Task: estimate the r2SCAN result for Np2ClF5 (space group Immm, #71).
Answer: magnetization M 0.00 μB per atom

Q: What does r2SCAN give for NaCoNiAs2 (space group I-4m2, #119)?
A: The magnetization M is 0.00 μB per atom.

Q: What does r2SCAN+rVV10 give for Ta4MoSe10 (space group R3m, #160)?
A: The magnetization M is 0.19 μB per atom.

Task: estimate the r2SCAN+U result for RbKNp2Cl8 (space group P-1).
Answer: magnetization M 0.67 μB per atom

Task: estimate the r2SCAN result for Na5CoO2Se (space group P4/mmm).
Answer: magnetization M 0.00 μB per atom

Q: What does r2SCAN give for Sr4CuRh2O9 (space group C2, #5)?
A: The magnetization M is 0.10 μB per atom.

Task: estimate the r2SCAN+rVV10 result for Na3USn2Se6 (space group C2/m).
Answer: magnetization M 0.00 μB per atom

Task: estimate the r2SCAN+U+rVV10 result for Fe2HCl6 (space group P-1).
Answer: magnetization M 0.11 μB per atom

Q: What does r2SCAN give for GdNi4Si (space group Cmmm, #65)?
A: The magnetization M is 1.18 μB per atom.
Experiment gives it a saturation moment per atom of 1.2 μB (powder, 5 K, magnetisation in 50 kOe).

Task: estimate the r2SCAN+U result for BiCrWO6 (space group P42nm).
Answer: magnetization M 0.00 μB per atom

Q: What does r2SCAN+rVV10 give for CH7ClCuN2O6 (space group Pnma)?
A: The magnetization M is 0.00 μB per atom.

Q: What does r2SCAN+U give for Li4FeAsO6 (space group C2, #5)?
A: The magnetization M is 0.00 μB per atom.

Task: estimate the r2SCAN+U result for SrAcVO4 (space group I4mm, #107).
Answer: magnetization M 0.00 μB per atom

Q: What does r2SCAN give for FePd6Au (space group P4/mmm, #123)?
A: The magnetization M is 0.66 μB per atom.

Task: estimate the r2SCAN result for Ba3Ca3Mn2N8 (space group P2_12_12_1, #19).
Answer: magnetization M 0.12 μB per atom

Task: estimate the r2SCAN result for Rb2NiPu3O12 (space group R-3m, #166).
Answer: magnetization M 0.33 μB per atom

Q: What does r2SCAN give for Fe4Ni7Pt (space group P-1, #2)?
A: The magnetization M is 1.45 μB per atom.

Q: What does r2SCAN give for Co2ZnAl (space group Fm-3m, #225)?
A: The magnetization M is 0.00 μB per atom.

Task: estimate the r2SCAN result for LaCr2Al20 (space group Fd-3m).
Answer: magnetization M 0.14 μB per atom

Q: What does r2SCAN give for CrHf3S6 (space group R-3)?
A: The magnetization M is 0.00 μB per atom.

Q: What does r2SCAN+rVV10 give for Y4BBr6 (space group C2/c, #15)?
A: The magnetization M is 0.03 μB per atom.

Q: What does r2SCAN+U give for Cd2MnNpO6 (space group R-3)?
A: The magnetization M is 0.60 μB per atom.

Q: What does r2SCAN give for Ba5Pd2Sb (space group I4/mcm, #140)?
A: The magnetization M is 0.05 μB per atom.

Q: What does r2SCAN give for Sc2Fe3Ga (space group R-3m, #166)?
A: The magnetization M is 0.00 μB per atom.

Q: What does r2SCAN give for FrNp2O7 (space group P2/m, #10)?
A: The magnetization M is 0.00 μB per atom.

Task: estimate the r2SCAN result for LaCoGa2 (space group Cmmm, #65).
Answer: magnetization M 0.00 μB per atom

Q: What does r2SCAN give for V3S5 (space group P1, #1)?
A: The magnetization M is 0.00 μB per atom.

Task: estimate the r2SCAN result for La2Rh6As3 (space group P-62m, #189).
Answer: magnetization M 0.08 μB per atom

Task: estimate the r2SCAN result for Fe2CoRuP2 (space group Pmc2_1, #26).
Answer: magnetization M 0.71 μB per atom

Q: What does r2SCAN+U+rVV10 give for Cs2Cu3PuCl12 (space group C2/m, #12)?
A: The magnetization M is 0.28 μB per atom.

Task: estimate the r2SCAN+U+rVV10 result for MnNp2Cl8 (space group C2/m, #12).
Answer: magnetization M 0.00 μB per atom

Task: estimate the r2SCAN result for YZrGa (space group P4/nmm, #129).
Answer: magnetization M 0.04 μB per atom